Calculated properties

Formula	Symmetry	Case	Functional	Remark	Result	measured
Sc$_{16}$CsN$_{16}$	Cmmm	-	DFT (r2SCAN)	-	theoretical band-gap energy 0.00 eV	-
pyrite-type OsTe$_2$	-	-	r²SCAN+rVV10	-	D$_{calc}$ 11.17 g/cm3; cohesive energy E$_c$ 4.62 eV atom⁻¹; D(E$_F$) 0.019 per eV per atom	-
Ti$_8$YbO$_6$	P2/m	(102) face	DFT (r2SCAN)	-	work function Φ 3.55 eV	-
SnFeTa	F-43m	(111) face	DFT (r2SCAN)	-	surface energy 2.04 J/m²	-
ZrO$_2$	Pbca	-	DFT (r2SCAN)	-	D$_{calc}$ 5.11 g/cm3; energy above the convex hull of competing phases 61 meV atom⁻¹; cohesive energy E$_c$ 7.47 eV atom⁻¹	ZrO2 (phase not stated): cohesive energy 7.573 eV per atom (heats of formation); ZrO2 (α, monoclinic, P21/c): density 5.68 g/cm³ (293 K)
Ta$_2$MgO$_6$	P321	-	NEVPT2	-	d–d excitation energy to the ³T_2(F) state of nickel(II) 0.73 eV; Ni²⁺ ³A_2 → ³T_1(F) transition energy 1.27 eV; E(³T_1(P)) of Ni²⁺ 2.98 eV	-
CeGdO3F	Cmme	-	hybrid DFT (HSE06)	-	theoretical band-gap energy 3.10 eV	-
Zr$_{30}$In$_5$CBi$_{18}$	P-31m	-	DFT (r2SCAN)	-	E$_f$ -0.47 eV atom⁻¹	-
TlZr$_3$C$_2$Sb	P3m1	-	DFT (r2SCAN)	-	magnetic moment per atom 0.00 μB per atom	-
YPtGe	Pnma	(100) surface	DFT (r2SCAN)	-	surface energy 1.53 J/m²	-
TaHf$_3$Sc$_4$N$_8$	R-3m	-	DFT (r2SCAN)	-	shear modulus of elasticity 186 GPa; modulus of elasticity in tension 448 GPa	-
Hf$_6$O$_{11}$F$_2$	P-1	-	DFT (r2SCAN)	-	K$_0$ 104 GPa	-
BiIn$_7$Au$_4$	P-43m	-	DFT (r2SCAN)	-	cell volume per atom 24.5 Å3/atom	-
BeBaTe$_2$	I-42d	-	DFT (r2SCAN)	-	theoretical band-gap energy 1.38 eV	-
Ta$_2$YLa$_2$LiO$_8$F$_4$	P2/c	-	DFT (r2SCAN)	-	magnetic moment per atom 0.00 μB per atom	-
MgLa$_{12}$Si$_5$	Immm	-	DFT (r2SCAN)	the magnetic order is undecided	site magnetic moment (max.) 0.10 Bohr magnetons; saturation magnetisation μ_0M_s 0.04 T; magnitude of the spin polarization at the Fermi level 2 %	-
SnZr$_2$Sr$_6$O$_{10}$S$_2$	P-1	-	DFT (r2SCAN)	-	K$_0$ 104 GPa	-
Al$_2$MoTiSi$_2$	Pmma	-	DFT (r2SCAN)	-	K$_0$ 146 GPa	-
SmOBr	P4/nmm	-	DFT (r2SCAN)	-	cell volume per atom 21.8 Å3/atom	volume 20.50 Å³/atom (diffraction)
Au$_2$CoFe$_6$	Immm	-	DFT (r2SCAN)	-	D$_{calc}$ 10.99 g/cm3; energy above the convex hull of competing phases 105 meV atom⁻¹; cohesive energy E$_c$ 4.35 eV atom⁻¹; D(E$_F$) 0.53 per eV per atom	-
Ta3SbO9	Pnma	-	DFT (r2SCAN)	-	theoretical band-gap energy 2.59 eV	-
chrysoberyl (Al$_2$BeO$_4$)	-	(100) face, slab: large	the study of adsorption in HSE06+D4 (starting from r²SCAN's structures)	-	E$_{ads}$ of OH (HSE06+D4) 0.75 eV	-
Ru$_2$Eu$_3$H$_{10}$	P-4m2	-	DFT (r2SCAN)	-	E$_f$ -0.43 eV atom⁻¹	-
Bi$_3$Te$_4$	R-3m	-	r²SCAN+rVV10	-	magnetic moment per atom 0.00 μB per atom	-